Simulation summary

Compound; Space group; System; expt.; Theory; Computed energy gap [eV]
rock-salt BaSe; -; -; band gap = 3.58 eV; GW (G0W0@PBE); 3.1
SeS2; C2; -; -; GW (G0W0@PBE); 2.2
ZnIn2GeO6; P-6m2; -; -; r2SCAN+rVV10; 0.0
BaSnHf2O6; Pmm2; under biaxial strain of +1.6% in the (001) plane; -; PBE0@PBE; 4.7
Pt3SSe5; P3m1; -; -; optB88-vdW; 0.0
PbAl2ZrO6; P4/mmm; -; -; PBEsol; 1.8
Ti2IrPtSi4; Pm; -; -; vdW-DF-C09; 0.0
Pt4Sn3Si3; P-6m2; -; -; PBE; 0.0
TiTa2Nb2N5; C2/m; +2% biaxial strain in the (010) plane; -; PBE; 0.0
Sc2Ge2Te5; P-3m1; under biaxial strain of +1.5% in the (0001) plane; -; rev-vdW-DF2; 0.7
CdZnSe2; P3m1; -; CdZnSe2 (alloy, F-43m): band gap = 2.1 eV (experimental value quoted from Adachi's 2009 compilation); HSE06; 1.8
LiTaO3; P4/mbm; -; LiTaO3 (R3c): band gap = 4.5 eV (UV absorption edge); HSE06@PBE; 4.2
Pb4SSe2Te; Pm; -; -; HSE06@PBE; 0.3
VGe2Sb; R3m; ε_biax = +3.6% in the (0001) plane, all other strains zero; -; LDA; 0.0
Zn2SnSiO6; R3; -; -; GW (G0W0@PBEsol); 3.5
PdNiGe2; P21/c; +3% biaxial strain in the (001) plane; -; PBEsol; 0.0
cubic double perovskite Ba2YNbO6; -; same cell size and shape as Ba2ScNbO6; unstrained Ba2YNbO6 (Fm-3m): band gap = 3.8 eV (powder, diffuse reflectance); PBE; 3.2
Ga2InAl2N5; R3m; +2% biaxial strain in the (0001) plane, other dimensions held; -; r2SCAN; 2.2
Sb2STe2; -; 2D slab; -; PBE0@PBE; 1.8
HfZrCrN3; P3m1; -; -; BLYP; 0.0
wurtzite ZnS; -; under biaxial strain of -2.4% in the (0001) plane; unstrained ZnS (2H, P63mc): band gap = 3.91 eV (2 K, gap at Gamma); PBE+D3; 2.2
Al2Cu; P-3m1; under biaxial strain of +4.5% in the (11-20) plane; unstrained Al2Cu (Al2Cu type, I4/mcm): band gap = 0 eV (a metal, no gap); WC; 0.0
KBeSb; P6_3/mmc; -; -; HSE03; 1.3
MgGeSi2O6; R3; same cell size and shape as MgGeTi2O6; -; PBE+U; 2.5